First-principles data

According to PET-OMAD-S+D3(BJ) (machine-learned potential), In5P3As2 (space group #44) has a volume of 25.7 Å³ per atom.

According to r2SCAN, B2 RuSi (strained +1.2% in shear between [001] and [110]) has a lowest optical phonon at the zone centre (negative if imaginary) of 218.3 cm⁻¹.

According to LDA, α-AlPO4 (remark: without LO-TO splitting) has a top optical phonon of 1207 cm⁻¹.

At the MACE-MPA-0 (machine-learned potential) level, Pt2GeSi (space group #123) shows a volume of 15.8 Å³ per atom.

According to WC, CsKWF6 (space group #131) (remark: doubtful) has a density of states within about 0.4 eV of the Fermi level of 0.848 states/eV per atom.

According to HSE06@PBE, a nanosheet of In2SeS (ε_biax = +0.5% in plane) (remark: doubtful) has an electron affinity of 4.31 eV.

According to r2SCAN, In2Ga3Sb5 (space group #160) has a density of states within about 0.2 eV of the Fermi level of 0.022 states/eV per atom.

At the PBEsol level, AgCu2In (space group #216) (at 6 GPa) shows a volume of 14.5 Å³ per atom.

At the r2SCAN level, Sb2O3 (space group #43) shows a volume of 22.2 Å³ per atom. Experimentally, Sb2O3 (Fd-3m) has a volume of 17.34 Å³/atom (diffraction).

At the LDA (VWN) level, MnFePtNi5 (space group #71) shows a net moment of 1.16 μB per atom.

According to PBEsol, Mn2CoNiSb2 (space group R3m) (at 12 GPa) has a change in volume of -7.114 %.

According to LDA, t-Te (uniaxial [1-100] strain of +1%) has a calculated band gap of 0.00 eV. As measured, unstrained Te (hexagonal, P3121) has a band gap of 0.33 eV.